Calculated properties

Calculations on a (10-10) slab of hexagonal Zn3PdY3Si2 (P-62m) (t_film = 5.9 Å) with r2SCAN+SOC yield a DOS near EF (about ±0.2 eV) of 0.528 states/eV per atom. Calculations on a (110) slab of tetragonal TaTiMg (P4/nmm) (t_film = 9.2 Å) with DFT-PBEsol yield a DOS near EF (about ±0.2 eV) of 1.140 states/eV per atom. With DFT-r2SCAN, we obtain for a (110) slab of cubic Co2MnTa (Fm-3m) (t_film = 8.3 Å) a DOS near EF (about ±0.2 eV) of 0.621 states/eV per atom, an electron spin polarization in an energy window around EF of -11.80 % and a largest atomic spin magnetic moment of 3.894 μ_B. With HISS+SOC, we obtain for a (100) slab of tetragonal In2PtRhBa (P4/nmm) (t_film = 7.0 Å) a DOS near EF (about ±0.2 eV) of 0.350 states/eV per atom. With SOGGA, we obtain for a (100) slab of monoclinic SnNb2Hf (P2_1/m) (t_film = 12.7 Å) a DOS near EF (about ±0.2 eV) of 0.942 states/eV per atom. Calculations on a sheet of monoclinic TaZrHfS6 (Cm) (thickness 1 layer) with DFT (LDA) yield a DOS near EF (about ±0.2 eV) of 0.340 states/eV per atom. With MS-B86bl, we obtain for tetragonal RhIr8 (I4/mmm) a DOS near EF (about ±0.2 eV) of 0.902 states/eV per atom. Calculations on the (100) surface of HfZrTa2Si2 (I4mm) (3.8 Å film) with DFT-r2SCAN yield a DOS near EF (about ±0.2 eV) of 1.264 states/eV per atom. As measured, PdPtMn2 (L1_0 (CuAu-I type), Pt/Pd disordered, P4/mmm) has an ordered moment of 4.093 μB (for Mn, 296 K, neutron powder diffraction). With DFT-PBEsol, we obtain for orthorhombic PdPtMn2 (Pmmm) (remark: not the ground state) a DOS near EF (about ±0.2 eV) of 0.452 states/eV per atom, a Fermi velocity averaged over the Fermi surface of 5.559 10⁵ m/s, an electron spin polarization in an energy window around EF of -31.36 % and a largest atomic spin magnetic moment of 3.829 μ_B. With SOGGA, we obtain for a (11-20) slab of hexagonal CuRu (P-6m2) (t_film = 5.2 Å) a DOS near EF (about ±0.2 eV) of 1.307 states/eV per atom. With DFT-r2SCAN, we obtain for a (010) slab of monoclinic Al2Zn3Ag3 (C2/m) (t_film = 11.4 Å) a DOS near EF (about ±0.2 eV) of 0.320 states/eV per atom. Calculations on a (110) film of LaCaS2 (roughly 12 Å in thickness, a {100} face of the cubic parent, outermost calcium substituted with lead) with HSEsol yield a DOS near EF (about ±0.2 eV) of 0.365 states/eV per atom. With DFT-HSE06, we obtain for a (100) slab of tetragonal SnAu8 (I4/mmm) (t_film = 8.8 Å) a DOS near EF (about ±0.2 eV) of 0.251 states/eV per atom. Calculations on the (10-11) surface of RhPt4 (R-3m) (9.5 Å film) with r2SCAN+rVV10+SOC yield a DOS near EF (about ±0.2 eV) of 1.606 states/eV per atom. Calculations on A-type samarium(III) oxide with PBEsol+SOC yield a DOS near EF (about ±0.2 eV) of 2.477 states/eV per atom, a largest atomic spin magnetic moment of 4.964 μ_B and a max. abs. orbital moment on a single atom of 1.870 μ_B. With DFT-HSE06, we obtain for a (100) slab of tetragonal GaZnNb (P4/nmm) (t_film = 7.3 Å) a DOS near EF (about ±0.2 eV) of 0.427 states/eV per atom.